crystal, symmetry, system, theory, remark, result, measured
PbCuHf, #62, "(100) biaxial strain, ε = -1%", WC, -, density of states within about 0.4 eV of the Fermi level 0.539 states/eV per atom, -
LiNbO3-type ZnSnO3, R3c, +1.5% biaxial strain in the (11-20) plane, PBEsol+D3(BJ), -, electron effective mass 0.18 electron masses, -
TiCaCl5, #15, -, r2SCAN, -, magnetic moment 0.14 μB per atom, -
CrTi2, #139, "(001) biaxial strain, ε = -3%", LDA, -, volume 13.7 Å³ per atom, -
Ti2SiGeO8, #119, -, r2SCAN, -, density 4.439 g/cm³; mean distance to the nearest neighbour 1.729 Å; lattice constant a 6.317 Å; lattice constant c 6.084 Å; mean distance from the Ti site to its 8 nearest neighbours 2.111 Å, -
NbCoO3, #148, -, PBEsol, not the ground state, largest spin moment on one atom 1.958 μB, -
WSnSSe3, #6, -, HSE06, -, density of states within about 0.2 eV of the Fermi level 0.196 states/eV per atom, -
Mg4CdS3Te2, #44, -, optB88-vdW, -, volume 27.9 Å³ per atom, -
Co4Ge, #15, -, PBEsol, -, density 9.368 g/cm³; mean distance to the nearest neighbour 2.328 Å; lattice constant a 4.692 Å; lattice constant b 11.15 Å; lattice constant c 4.696 Å; β of the conventional cell 117.2 °, -
C6H11AuCl2S3, P212121, "+2% uniaxial strain along [001], other dimensions held", DD-RSH-CAM, -, theoretical band gap 6.37 eV, -
Ga3Lu, #221, -, HISS, -, volume 18.2 Å³ per atom, volume = 18.11 Å³/atom (diffraction)
Sr4Se3, #166, -, r²SCAN+D3(BJ), -, density 4.064 g/cm³; mean distance to the nearest neighbour 3.112 Å; lattice constant a 4.383 Å; lattice constant c 43.27 Å; mean distance from the Sr site to its first shell of neighbours 3.115 Å, -
ZnAu5, #189, -0.5% [0001] uniaxial strain, r2SCAN, -, mean transverse strain 0.222 %, -
FeNi2, #10, +3.6% [010]/[001] shear strain, optPBE-vdW, -, theoretical band gap 0.00 eV, -
AuCuBa4Si6, #42, -, HSE06, -, volume 25.7 Å³ per atom, -
In2Pd4Zr3, #164, at 9 GPa, LDA, -, theoretical band gap 0.00 eV, -
Ti2Ni3Si4, P-3m1, -, M06-SX, -, theoretical band gap 0.00 eV, -
Sn4Sc8TeSe3, #166, -, B1WC, -, volume 22.6 Å³ per atom, -
PbBaCl4, #123, -, PET-MAD-S 1.6 (machine-learned potential), -, elastic constant C44 7.58 GPa; Poisson's ratio (Hill average) 0.356; longitudinal speed of sound in a polycrystal 3.496 km/s; transverse speed of sound in a polycrystal 1.653 km/s; elastic Debye temperature 176.8 K, -
AgVS2, R3m, -, PBEsol, -, volume 15.6 Å³ per atom, -
IrAsO4, #15, -, PBEsol, -, theoretical band gap 0.00 eV, -
V4Ag3CuO12, #71, "(001) biaxial strain, ε = -3%", CHGNet 0.3.0 (machine-learned potential), -, "energy relative to the unstrained cell 21.53 meV/atom; mean in-plane stress, positive in tension -7.993 GPa", -
VTaP2O10, #99, at 6 GPa, HSE06, -, onset of strong absorption (10 per μm) 3.694 eV; reflectance at 589 nm 11.14 %; refractive index at 589 nm 2.002; extinction coefficient at 589 nm 0.000; refractive index at 193 nm 2.033; extinction coefficient at 193 nm 0.343, -
Ti2ZrBa3O9, #65, at 6 GPa, PBEsol, -, volume 12.9 Å³ per atom, -